LaBaAgTeO₆ (F-43m) | r2SCAN+D4 (remark: without LO-TO splitting) | highest optical phonon frequency at Γ: 707 cm-1
NbVCN (P3m1) | GGA-PBEsol (remark: without LO-TO splitting) | highest optical phonon frequency at Γ: 740 cm-1
zirconium ditelluride, 2D form, uniaxial ε = -0.5% along the shortest lattice translation | CHGNet 0.3.0 (machine-learned potential) (remark: without LO-TO splitting) | highest optical phonon frequency at Γ: 123 cm-1
In₂PSb (R3m) | PET-MAD-S 1.6 (machine-learned potential) (remark: without LO-TO splitting) | highest optical phonon frequency at Γ: 297 cm-1
Al₄PSb₂As (Pmm2), under 4 GPa pressure | PET-MAD-S 1.6 (machine-learned potential) (remark: without LO-TO splitting) | highest optical phonon frequency at Γ: 416 cm-1
GaYScN₃ (P3m1) | PET-OMAD-S (machine-learned potential) (remark: without LO-TO splitting) | highest optical phonon frequency at Γ: 627 cm-1
Sn₄Cu₃Au (C2/m) | MACE-MPA-0 (machine-learned potential) (remark: without LO-TO splitting) | highest optical phonon frequency at Γ: 191 cm-1
1T-hafnium disulfide, uniaxial ε_[1-100] = +2%, ε⊥ = 0 | r2SCAN+D3(BJ)-ATM (remark: without LO-TO splitting) | highest optical phonon frequency at Γ: 328 cm-1; vs measured: unstrained HfS2 (1T, P-3m1): highest zone-centre phonon = 340.2 cm⁻¹ (300 K, Raman scattering)
Al₄PAs₂Sb (R3m) | GFN1-xTB (tight binding) (remark: without LO-TO splitting) | highest optical phonon frequency at Γ: 414 cm-1
SnO2 (P42/nmc) | CHGNet 0.3.0 (machine-learned potential) (remark: without LO-TO splitting) | highest optical phonon frequency at Γ: 595 cm-1; vs measured: SnO2 (rutile, P42/mnm): highest zone-centre phonon = 776 cm⁻¹ (single crystal, B2g, Raman)
antimony trisulfide (R-3m), +1.5% (0001) biaxial strain, out-of-plane dimension fixed | DFT-LDA (remark: without LO-TO splitting) | highest optical phonon frequency at Γ: 281 cm-1
MnNiF4 (Cmmm) | GGA-PBEsol (remark: without LO-TO splitting) | highest optical phonon frequency at Γ: 440 cm-1
ceria (CeO₂), shear strain of +3% between the [110] and [001] directions | GGA-PBE (remark: without LO-TO splitting) | highest optical phonon frequency at Γ: 418 cm-1; vs measured: unstrained CeO2 (cubic fluorite, Fm-3m): highest zone-centre phonon = 462 cm⁻¹ (powder, Raman spectroscopy)
Zr₂SrBaO₆ (Pmm2) | MACE-MPA-0 (machine-learned potential) (remark: without LO-TO splitting) | highest optical phonon frequency at Γ: 746 cm-1
AlBiO3 (R-3), +2.4% biaxial strain in the (0001) plane | r2SCAN+D4 (remark: without LO-TO splitting) | highest optical phonon frequency at Γ: 717 cm-1
SnGe (F-43m) | GFN1-xTB (tight binding) (remark: without LO-TO splitting) | highest optical phonon frequency at Γ: 229 cm-1